First-principles data

formula & symmetry & case & experiment & theory & remark & calculated band gap E$_g$ [eV] \\
\hline
cubic SiAs$_2$ & - & on the r2SCAN structure & - & HSE & - & 0.00 \\
Dy3Ga5O12 & Ia-3d & - & - & HSE06+D3 & 4f levels left out & 5.45 \\
half-Heusler CdLiP & F-43m & - & band gap = 1.3 eV (half-Heusler) & HSEsol & - & 1.43 \\
PbF2 & Fm-3m & - & band gap = 5.0 eV (CaF2 type, approximate) & B3LYP & - & 6.15 \\
1T-TiTe2 & P-3m1 & - & band gap = 0 eV (metallic, no gap) & GGA-PBE & - & 0.00 \\
cristobalite-type BPO4 & I-4 & on the r2SCAN structure & - & G0W0@PBE & - & 10.92 \\
cubic SnCsCl$_3$ & - & - & band gap = 2.83 eV (cubic perovskite, powder, 300 K, UV-visible diffuse reflectance) & optB86b-vdW & - & 0.78 \\
monoclinic GeP & C2/m & on the r2SCAN+rVV10 structure & band gap = 0.9 eV & r2SCANh & - & 1.16 \\
HgSO4 & Pmn21 & - & band gap = 4.13 eV (298 K, UV-Vis-NIR transmittance) & HSE06, corrected for spin-orbit coupling & - & 3.18 \\
chalcopyrite MgSiP$_2$ & I-42d & on the r2SCAN structure & band gap = 2.03 eV (chalcopyrite, 298 K, pseudodirect, E perpendicular to c, photoconductivity) & LC-ωPBE & - & 6.34 \\
LiGaSe2 & Pna21 & on the r2SCAN structure & band gap = 3.66 eV (at 80 K, from the optical absorption edge, on a single crystal) & PBE0 & - & 3.86 \\
chalcopyrite CdSnAs2 & I-42d & - & band gap = 0.26 eV (chalcopyrite, 298 K) & vdW-DF3-opt2 & - & 0.00 \\